Computed values

compound & symmetry & system & expt. & functional & remark & result \\
\hline
Sn$_3$TaS$_4$Se$_4$ & P2/m, no. 10 & substitutional Br impurity at the Se site (next to 3 Sn), site fraction 1/8 & - & rVV10 & - & substitution energy -0.7 eV \\
NiRh (100) & I4$_1$/amd, no. 141 & film thickness 7.2 Å & - & GGA-PBEsol & - & surface energy 2.8 J/m² \\
stannite HgCu$_2$GeS$_4$ & - & substitutional Ni impurity at the Hg site, site fraction 1/4 & - & LDA & doubtful: it includes the strain energy of another functional's geometry & substitution energy 0.3 eV \\
Cd4S3Te & Cm & (010) surface, 8.5 Å film & - & HISS+SOC & - & calculated smallest direct gap 2.796 eV \\
PtSbTe & P2$_1$3, no. 198 & substitutional Sn impurity at the Pt site, site fraction 1/8 & - & GGA-PBEsol & - & substitution energy 1.6 eV \\
Cu$_2$PdSc$_8$ (110) & C2/m, no. 12 & film thickness 13.4 Å & - & GGA-PBEsol & - & density of states within about 0.2 eV of the Fermi level 1.299 states/eV per atom \\
Al$_4$AsSb$_3$ (11$\bar{2}$0) & P3m1, no. 156 & film thickness 4.3 Å & - & HSE06 & - & calculated band gap 2.2 eV \\
Cu$_6$La$_2$Sr & - & (10$\bar{1}$0)-oriented film, t$_{film}$ ≈ 13 Å, surface ∥ parent {11-20}_hex & - & WC & - & density of states within about 0.2 eV of the Fermi level 0.733 states/eV per atom \\
WV$_3$ (110) & Fm$\bar{3}$m, no. 225 & film thickness 4.3 Å & - & HISS & - & density of states within about 0.2 eV of the Fermi level 1.117 states/eV per atom \\
Bi$_2$TiHf$_3$P$_2$ (11$\bar{2}$0) & P3m1, no. 156 & film thickness 3.8 Å & - & PET-OMAD-S (machine-learned potential) & - & surface energy 1.2 J/m² \\
In$_3$Zn$_2$ & P4/mbm, no. 127 & - & - & r2SCAN+SOC & - & volume 22 Å³ per atom \\
CaSn2Se3 & C2/m & - & - & r²SCAN & - & lattice constant a 7.349 Å; lattice constant b 12.80 Å; lattice constant c 4.249 Å; density 5.236 g/cm³; mean distance to the nearest neighbour 2.988 Å; β of the conventional cell 125.3 ° \\
L12 MnNi3 & Pm-3m & Nb substituting for Ni, 1 in 24 & - & r²SCAN & - & lattice constant a 3.575 Å; mean distance from the doped site to its 12 nearest neighbours 2.587 Å; change in volume per atom 2.315 % \\
Ni$_4$Co$_3$Mo (100) & I4/mmm, no. 139 & film thickness 5.2 Å & - & HISS & doubtful: it includes the strain energy of another functional's geometry & surface energy 1.5 J/m² \\
TaCuRb$_2$Se$_4$ (010) & Fddd, no. 70 & film thickness 13.8 Å & - & PET-OMat-S+D3(BJ) (machine-learned potential) & - & surface energy 0.4 J/m² \\
Ir$_2$Si & Pnma, no. 62 & substitutional Ga impurity at the Si site, site fraction 1/8 & - & GGA-PBEsol & - & substitution energy 0.9 eV \\
Zn$_3$Sr$_3$SiGe$_2$ & R32, no. 155 & - & - & PET-OMat-S (machine-learned potential) & - & shear modulus (Hill average) 33.30 GPa; Young's modulus (Hill average) 80.30 GPa; highest zone-centre vibration of the computed cell 291.5 cm⁻¹; energy of mixing from SrZnSi and SrZnGe in the P-6m2 structure -0.853 meV/atom; Poisson's ratio (Hill average) 0.206; longitudinal speed of sound in a polycrystal 4.386 km/s \\
CaRb$_2$Cl$_2$I$_2$ (100) & I4/mmm, no. 139 & film thickness 10.6 Å & - & HSEsol & - & calculated smallest direct gap 4.751 eV \\
InNb$_{12}$Sb$_3$ & Pmmm, no. 47 & neutral Nb vacancy defect (site 3 of 5), supercell size: 32 atoms & - & r²SCAN & doubtful: the average over energy may be far from the value at the Fermi level itself, and can even change the other way & density of states within about 0.4 eV of the Fermi level 0.814 states/eV per atom \\
Mg4Zn2Cd2TeSSe6 & Cm & - & - & PET-OMat-S (machine-learned potential) & - & energy of formation -0.9 eV per atom \\
LaHfNbN3 & P21/m & - & - & r²SCAN & - & lattice constant a 5.754 Å; lattice constant b 3.313 Å; lattice constant c 8.579 Å \\
chalcopyrite InAgTe$_2$ & - & substitutional Fe impurity at the In site, site fraction 1/10 & undoped InAgTe2 (I-42d): band gap 0.96 eV & DD-r2SCANH & - & calculated widest gap near the Fermi level 1.197 eV; calculated gap between filled and empty levels 1.197 eV; net spin moment of the cell 5 μB; largest spin moment on one atom 3.724 μB \\
Mg3Y3PdGa2 & P31m & neutral Ga-on-Mg antisite, 27-atom cell & - & GGA-PBEsol & - & density of states within about 0.4 eV of the Fermi level 0.640 states/eV per atom \\
ZnMnCr$_2$F$_8$ (100) & C2/m, no. 12 & film thickness 3.4 Å & - & r2SCAN+rVV10 & not the ground state & work function 4.4 eV \\